Simulation summary

According to PBE, tetragonal Fe9DyGe4 (I4/mcm) has a mean atomic volume of 13.6 Å^3/atom.
At the PET-OMat-S (machine-learned potential) level, Ta4NbTiC4 (C2/m) shows a mean atomic volume of 12.7 Å^3/atom.
At the r²SCAN level, B2 SbIn shows a mean atomic volume of 26.9 Å^3/atom. Experiment gives SbIn (F-43m) a volume of 34.12 Å³/atom (diffraction).
At the r²SCAN level, hexagonal BaSrMn$_2$O$_6$ (P$\bar{6}$m2, no. 187) (remark: not the ground state) shows a mean atomic volume of 13.1 Å^3/atom.
According to PBE, HfTlAlBi2 (P-4m2) has a mean atomic volume of 33.1 Å^3/atom.
According to rVV10, fluorite SiO$_2$ has a mean atomic volume of 8.1 Å^3/atom. In experiments on SiO2 (P3221), the volume is 12.57 Å³/atom (diffraction).
At the PET-OMAD-S (machine-learned potential) level, hexagonal Li$_6$PBi (P$\bar{6}$m2, no. 187) (biaxially strained by -0.75% in the (0001) plane) shows a mean atomic volume of 17.2 Å^3/atom.
At the SevenNet-0 (machine-learned potential) level, cubic Fe$_3$O$_4$ (biaxially strained by -2.4% in the (001) plane) (remark: not the ground state) shows a mean atomic volume of 10.9 Å^3/atom. When unstrained Fe3O4 (Fd-3m) is measured, the volume is 10.57 Å³/atom (diffraction).
At the PBEsol level, γ''-FeN (biaxially strained by -2.4% in the (001) plane) shows a mean atomic volume of 9.1 Å^3/atom. In the lab, unstrained FeN (F-43m) shows a volume of 9.99 Å³/atom (diffraction).
According to LDA, wurtzite BeO (P6$_3$mc, no. 186) (biaxially strained by -1% in the (0001) plane) has a mean atomic volume of 6.5 Å^3/atom. In experiments on unstrained BeO (P63mc), the volume is 6.90 Å³/atom (diffraction).
According to PBEsol, B1 ScP has a mean atomic volume of 18.1 Å^3/atom. In the lab, it shows a volume of 18.74 Å³/atom (diffraction).
According to PBE+D3(BJ), alpha-SnO (P4/nmm) (+2% biaxial strain in the (001) plane) has a mean atomic volume of 17.9 Å^3/atom. In experiments on unstrained SnO (P4/nmm), the volume is 17.48 Å³/atom (diffraction).